Simulation summary

Al3NbMo4 in P4/mmm (-1% biaxial strain in the (100) plane) was studied in r²SCAN, where its V/N equals 15.5 Å3/atom.
Within GGA-PBEsol, monoclinic BaPd2Sb2 (barium palladium antimonide) in C2/m (at 3 GPa) is found to have a V/N of 23.1 Å3/atom.
Y2SeO6 in I-42m (-2% biaxial strain in the (110) plane) was studied in GGA-PBEsol, where its V/N equals 12.9 Å3/atom.
Ga8Te5Se3 in Pm (Pm order with 53% unlike pairs) was studied in rev-vdW-DF2, where its V/N equals 28.7 Å3/atom.
When unstrained CuGaO2 (R-3m) is measured, the volume is 11.32 Å³/atom (diffraction). Within PET-OMat-S (machine-learned potential), delafossite CuGaO2 in R-3m (+0.75% uniaxial strain along [11-20]) is found to have a V/N of 11.4 Å3/atom.
In experiments on PdS (P42/m), the volume is 17.08 Å³/atom (diffraction). hexagonal PdS (palladium sulfide) in P6_3/mmc was studied in BEEF-vdW, where its V/N equals 16.9 Å3/atom.
Within r²SCAN, orthorhombic intermetallic WCu in Pmma is found to have a V/N of 13.8 Å3/atom.
PbCd3S4 in Pm was studied in GGA-PBEsol, where its V/N equals 26.6 Å3/atom.
monoclinic ordered Cu2ZrTe2.5S0.5 in Cm (+1.5% biaxial strain in the (001) plane) was studied in r²SCAN, where its V/N equals 25.0 Å3/atom.
As measured, Si (Fd-3m) has a volume of 20.02 Å³/atom (300 K, diffraction). Si in P42/mnm was studied in AM05, where its V/N equals 22.9 Å3/atom.
Within GGA-PBEsol, triclinic PbCd2ZnSe4 (lead cadmium zinc selenide) in P1 (P1 order with 54% unlike pairs) is found to have a V/N of 26.7 Å3/atom.
Within HSE, hexagonal intermetallic TaMo2 in P6_3/mmc is found to have a V/N of 16.8 Å3/atom.
Within HSE, monoclinic Mg3WN4 (magnesium tungsten nitride) in C2/m is found to have a V/N of 12.1 Å3/atom.
Within SevenNet-0 (machine-learned potential), Al2Ru in P4/mmm is found to have a V/N of 16.7 Å3/atom.
Within r²SCAN, monoclinic intermetallic Ru7Al3 in C2/m (at 2 GPa) is found to have a V/N of 13.5 Å3/atom.
Within HSE06+D3, monoclinic TeAsI in Cm (Pm order with 50% unlike pairs) is found to have a V/N of 31.7 Å3/atom.